HSE06 gives InGa<sub>4</sub>P<sub>2</sub>Bi<sub>3</sub> (R3m) a ΔE<sub>f</sub> of -0.12 eV atom⁻¹.
HISS predicts that Cd<sub>3</sub>Hg<sub>2</sub>Zn<sub>2</sub>Te<sub>7</sub> (R3m) has a calculated band gap of 1.18 eV.
PET-MAD-S 1.6 (machine-learned potential) gives La<sub>6</sub>Al<sub>3</sub>Ga<sub>2</sub>Ge (C2) a highest zone-center phonon frequency of the computed cell of 244.2 cm^-1.
evGW0@r2SCAN gives ScAuGe (F-43m) (-1.6% strain applied along the [111] axis) a calculated band gap of 0.30 eV.
r2SCAN gives La<sub>2</sub>GeMoO<sub>8</sub> (I-4) (+2.4% (001) biaxial strain) a strain perpendicular to the (001) plane of -2.234 %.
r2SCAN+SOC gives Ta<sub>8</sub>Si<sub>3</sub>C (P-3m1) an atomic volume of 16.7 Å3/atom.
PET-OMat-S (machine-learned potential) predicts that MgYPd<sub>4</sub> (F-43m) has a longitudinal wave velocity of the polycrystalline aggregate of 4.747 km/s, a transverse wave speed c<sub>T</sub> in a polycrystalline solid of 2.467 km/s and a Debye temperature from elastic constants of 313.3 K.
PBEsol predicts that BaZn<sub>4</sub>La (F-43m) has a frequency of the lowest Γ-point optical mode (negative values denote imaginary frequencies) of 82.06 cm^-1, an EPC constant λ of 1.372 and an electron mean free path λ (300 K) of 1.739 nm.
PBEsol predicts that Y<sub>2</sub>In<sub>2</sub>GaN<sub>5</sub> (R-3m) (-1.5% (10-10) biaxial strain) (remark: without LO-TO splitting) has a top zone-centre optical mode of 590 cm^-1.
PBEsol gives ordered Ba<sub>0.5</sub>Sr<sub>0.5</sub>F<sub>2</sub> (P4/nmm) (2/2 superlattice) (remark: doubtful) a hole effective mass (harmonic mean over directions) of 3.419 mₑ.
HSE06 gives Nb<sub>5</sub>Pt (C2/m) an atomic volume of 17.3 Å3/atom.
PBEsol gives ZnSiPSb (Cc) an atomic volume of 22.4 Å3/atom.
SCAN+rVV10 predicts that HfZrPdZn (P4mm) has a density of states N(E) averaged over approximately E<sub>F</sub> ± 0.2 eV of 0.830 states/eV per atom and a Fermi velocity averaged over the Fermi surface of 3.123 10⁵ m/s.
r2SCAN predicts that AgLi<sub>2</sub>LaP<sub>2</sub> (P-3m1) has a calculated band gap of 0.69 eV.
r2SCAN gives MgZn3S3Te (P3m1) (remark: without LO-TO splitting) a top zone-centre optical mode of 369 cm^-1.
HISS gives Sr2CuO3 (Immm) an atomic volume of 14.3 Å3/atom. In the lab, Sr2CuO3 (Immm) shows a volume of 14.54 Å³/atom (diffraction).
HSE06 gives La2PtRhP2 (P-6m2) a density of states N(E) averaged over approximately E<sub>F</sub> ± 0.2 eV of 0.213 states/eV per atom.
MACE-MPA-0 (machine-learned potential) predicts that Ga<sub>4</sub>B<sub>2</sub>As<sub>3</sub>Sb<sub>3</sub> (P3m1) has a frequency of the lowest Γ-point optical mode (negative values denote imaginary frequencies) of 28.78 cm^-1.
r2SCAN+SOC gives Y<sub>2</sub>AsBi (P4/nmm) a density of states N(E) averaged over approximately E<sub>F</sub> ± 0.2 eV of 0.198 states/eV per atom.
HSE06 predicts that chalcopyrite AgInS<sub>2</sub> (I-42d) ([100], [001] shear strain component = +3%) (remark: without LO-TO splitting) has a top zone-centre optical mode of 331 cm^-1.
MS2 gives In<sub>3</sub>AlSbN<sub>3</sub> (Pmm2) (remark: doubtful) a density of states N(E) averaged over approximately E<sub>F</sub> ± 0.2 eV of 0.124 states/eV per atom.
HSE06 predicts that ordered RuGe<sub>0.5</sub>Sn<sub>0.5</sub> (P4/mmm) has a density of states N(E) averaged over approximately E<sub>F</sub> ± 0.2 eV of 0.112 states/eV per atom.
HSE06 predicts that BaZn<sub>2</sub>GeSi (I4mm) has a calculated band gap of 0.00 eV.
HISS+SOC predicts that YAlOSe2 (P4/nmm) has a calculated band gap of 2.45 eV.